Calculated properties

According to PET-MAD-S 1.6 (machine-learned potential), rock-salt calcium telluride (uniaxial strain ε = +2% along [001]) (remark: without LO-TO splitting) has a highest Γ-point phonon frequency of 162 cm⁻¹. At the PET-OMat-S (machine-learned potential) level, Cd$_{2}$Ni$_{3}$Mn$_{3}$C$_{2}$ (space group P4mm) (remark: without LO-TO splitting) shows a highest Γ-point phonon frequency of 616 cm⁻¹. According to rVV10, TaNb (space group Pm$\bar{3}$m) (remark: without LO-TO splitting) has a highest Γ-point phonon frequency of 194 cm⁻¹. At the r2SCAN meta-GGA level, zirconium nitride (space group P6$_{3}$/mmc) (uniaxial strain ε = -0.5% along [0001]) (remark: without LO-TO splitting) shows a highest Γ-point phonon frequency of 473 cm⁻¹. As measured, PbS (Fm-3m) has a highest zone-centre phonon of 65.04 cm⁻¹ (300 K, zone-centre TO phonon). At the PET-OMat-S (machine-learned potential) level, galena (lead sulfide) (space group Fm$\bar{3}$m) (remark: without LO-TO splitting) shows a highest Γ-point phonon frequency of 41 cm⁻¹. According to PET-MAD-S 1.6 (machine-learned potential), Sn$_{2}$InCu$_{3}$Ag$_{2}$ (space group Pm) (remark: without LO-TO splitting) has a highest Γ-point phonon frequency of 198 cm⁻¹. At the PET-OMat-S (machine-learned potential) level, PbZrO3 (space group Amm2) (at 3 GPa) (remark: without LO-TO splitting) shows a highest Γ-point phonon frequency of 555 cm⁻¹. According to PET-OMat-S (machine-learned potential), Ta2VN3 (space group P-6) (remark: without LO-TO splitting) has a highest Γ-point phonon frequency of 657 cm⁻¹. At the DFT (PBE) level, Al3As2Sb (space group I-4m2) (+2% biaxial strain in the (001) plane, other dimensions held) (remark: without LO-TO splitting) shows a highest Γ-point phonon frequency of 342 cm⁻¹. At the GFN1-xTB (tight binding) level, B$_{2}$NP (space group R3m) (uniaxial strain ε = +2.4% along [0001]) (remark: without LO-TO splitting) shows a highest Γ-point phonon frequency of 915 cm⁻¹. According to DFT (PBE), Cu$_{2}$PbO$_{2}$ (space group I4$_{1}$/amd) (remark: without LO-TO splitting) has a highest Γ-point phonon frequency of 579 cm⁻¹. At the vdW-DF-cx level, K$_{5}$Cl$_{4}$I (space group R$\bar{3}$m) (remark: without LO-TO splitting) shows a highest Γ-point phonon frequency of 192 cm⁻¹.